## N6 Sc5 V1 in P-3m1
PET-OMat-S (machine-learned potential) results
compression modulus: 199 GPa

## Ga1 Hg1 In1 Te4 in I-4
DFT (r2SCAN) results
compression modulus: 27 GPa

## C15 Laves phase BaPd2, same cell size and shape as BaRh2
MACE-MPA-0 (machine-learned potential) results
compression modulus: 90 GPa

## rock-salt ScN in Fm-3m
DFT (r2SCAN) results
compression modulus: 214 GPa
experiment: bulk modulus 221 GPa (powder, synchrotron XRD in a diamond anvil cell to 53.9 GPa)

## Ge5 Si3 Sn2 in R3m
GFN1-xTB (tight binding) results
compression modulus: 68 GPa

## CrNiSb in P-62m
PET-OMat-S (machine-learned potential) results
compression modulus: 87 GPa

## Al2 As5 Ga4 Sb1 in P3m1
GFN1-xTB (tight binding) results
compression modulus: 59 GPa

## aluminum niobate (AlNbO4) in Imm2
SevenNet-0 (machine-learned potential) results
compression modulus: 120 GPa

## Cr1 Cs3 F12 Mn2 in Amm2
PET-OMat-S (machine-learned potential) results
compression modulus: 27 GPa

## gallium arsenide (GaAs) in R-3m
PET-MAD-S 1.6 (machine-learned potential) results
compression modulus: 62 GPa
experiment: GaAs (cubic, F-43m): bulk modulus 75 GPa

## Ge1 O8 Si1 Zn4 in P3m1
DFT (PBEsol) results
compression modulus: 134 GPa

## Pd8Ge3Si5 in Cm
PET-OMat-S (machine-learned potential) results
compression modulus: 134 GPa

## Al1 Sb2 Tl1 in P-4m2, same cell size and shape as InAlSb2
DFT (PBEsol) results
compression modulus: 50 GPa

## Pd3Fe in C2/m
EAM (force field) results
compression modulus: 195 GPa
experiment: Pd3Fe (atomically ordered cubic (Cu3Au type), Pm-3m): bulk modulus 188 GPa (single crystal, high-pressure single-crystal neutron diffraction)

## C2 Si1 Ta1 in P3m1
PET-MAD-S 1.6 (machine-learned potential) results
compression modulus: 209 GPa

## Hf1 Pt2 Sr1 in Amm2
PET-OMAD-S (machine-learned potential) results
compression modulus: 61 GPa

## Ca1 Mg1 N4 Ta2 in I-4m2
PET-OMat-S (machine-learned potential) results
compression modulus: 216 GPa

## WSSe in P-6m2
r2SCAN+D3(BJ)-ATM results
compression modulus: 54 GPa

## Pd4ZnPb in P-6m2
PET-OMat-S (machine-learned potential) results
compression modulus: 126 GPa

## Al3 Co3 Ta1 Ti1 in R-3m
MACE-MPA-0 (machine-learned potential) results
compression modulus: 139 GPa

## O1 Ta1 Te1 in Cmmm
SevenNet-0 (machine-learned potential) results
remark: doubtful: it relaxed to a cell whose proportions differ from the given one's by over 8%
compression modulus: 133 GPa

## Al1 In2 N3 in Immm
SevenNet-l3i5+D3(BJ) (machine-learned potential) results
compression modulus: 210 GPa

## Ge2 Ni6 Si1 in P-6
PET-OMat-S (machine-learned potential) results
compression modulus: 175 GPa

## LiAgCuTe2 in C2/m
SevenNet-0 (machine-learned potential) results
remark: doubtful: it relaxed to a cell whose proportions differ from the given one's by over 8%
compression modulus: 35 GPa